Simulation summary

MgGeN₂ (#187); DFT (PBE); cell volume per atom 11.3 A^3/atom
rocksalt AgI; PBE+D3; cell volume per atom 27.9 A^3/atom; vs lab value: AgI (P6mm): volume = 34.45 Å³/atom (diffraction)
Zr₃CN₂ (#164); r2SCAN meta-GGA; cell volume per atom 12.4 A^3/atom
fcc Cu; AM05; cell volume per atom 11.2 A^3/atom; vs lab value: volume = 11.83 Å³/atom (diffraction)
cubic AlLaO₃, +4.5% biaxial strain parallel to (111); PBE+D3(BJ); cell volume per atom 11.6 A^3/atom; vs lab value: unstrained AlLaO3 (Pm-3m): volume = 11.11 Å³/atom (diffraction)
Ca3CTe (Pm-3m), -0.75% uniaxial strain along [001]; TPSS; cell volume per atom 25.3 A^3/atom
Zn₄MgS₄Se (#160), +1.2% biaxial strain parallel to (0001); DFT (PBEsol); cell volume per atom 20.8 A^3/atom
Ti3Nb (Amm2); rev-vdW-DF2 (remark: doubtful: it relaxed to a cell whose proportions differ from the given one's by over 8%); cell volume per atom 17.2 A^3/atom
CdCaAsI (#25), +3% uniaxial strain parallel to [001]; MACE-MPA-0 (machine-learned potential); cell volume per atom 38.8 A^3/atom
SbMoN (#129); DFT (PBEsol); cell volume per atom 16.6 A^3/atom
Ba2BiTaO6 (Pmm2), +4.5% biaxial strain in the (001) plane; PET-OMAD-S (machine-learned potential) (remark: doubtful: it relaxed to a cell whose proportions differ from the given one's by over 8%); cell volume per atom 16.4 A^3/atom
ordered AlSb₀.₂₅As₀.₇₅ (#215), +3% uniaxial strain parallel to [001]; PBEsol+D3(BJ); cell volume per atom 24.0 A^3/atom